Simulation summary

| Crystal | Symmetry | System | lab value | Method | Result |
|---|---|---|---|---|---|
| W | - | (111) film, about 7 Å thick | - | PBE | density of states within about 0.2 eV of the Fermi level 0.949 states/eV per atom |
| SnGeSi6 | P-42m, No. 111 | Sb-for-Ge substitution, 1 in 4 | - | PBE | substitution energy 0.86 eV |
| NiAl6 | R-3m | (11-20) surface, 4.2 Å film | - | r²SCAN | density of states within about 0.2 eV of the Fermi level 0.587 states/eV per atom |
| B4 ZnO (10-10) surface | - | 8.5 Å film | bulk ZnO (P63mc): band gap 3.35 eV (300 K) | PBE | calculated band gap 1.03 eV |
| CSi7 | R3, No. 146 | As-for-Si substitution (site 3 of 3), 1 in 28 | - | GFN1-xTB (tight binding) | density of states within about 0.4 eV of the Fermi level 0.256 states/eV per atom |
| ZnF2 | Fm-3m, No. 225 | - | ZnF2 (P42/mnm): volume 11.56 Å³/atom (293 K, diffraction) | revPBE | volume 11.1 Å³/atom |
| GaAlN2 | P3m1, No. 156 | neutral Al-on-Ga antisite defect (site 2 of 2), 32-atom cell | - | rSCAN | calculated widest gap near the Fermi level 3.224 eV; calculated gap between filled and empty levels 3.224 eV |
| As2S3 | P-1, No. 2 | freestanding sheet, 1 layer | - | PBE+D3(BJ) | mean distance to the nearest neighbour 2.289 Å; height between the outermost atoms 2.572 Å; lattice constant a 5.883 Å; lattice constant b 8.567 Å |
| CoPt3Ni2 | P4/mmm, No. 123 | - | - | PBEsol | lattice constant a 2.669 Å; lattice constant c 10.84 Å; density 16.39 g/cm³; mean distance to the nearest neighbour 2.606 Å; shortest distance between two atoms 2.604 Å |
| NaIO2F2 | Cmcm, No. 63 | Hg-for-Na substitution, 1 in 4 | - | WC | largest spin moment on one atom 0.373 μB |
| MgHgS2 | R3m, No. 160 | N-for-S substitution (next to 1 Hg and 3 Mg), under +1.5% of biaxial strain in the (0001) plane ({111} on the underlying cubic axes), 25% N | - | AM05 | calculated widest gap near the Fermi level 0.392 eV; calculated gap between filled and empty levels 0.392 eV |
| NiCuAl3 (11-20) surface | P-3m1, No. 164 | 6.1 Å film | - | EAM (force field) | surface energy 1.10 J/m2 |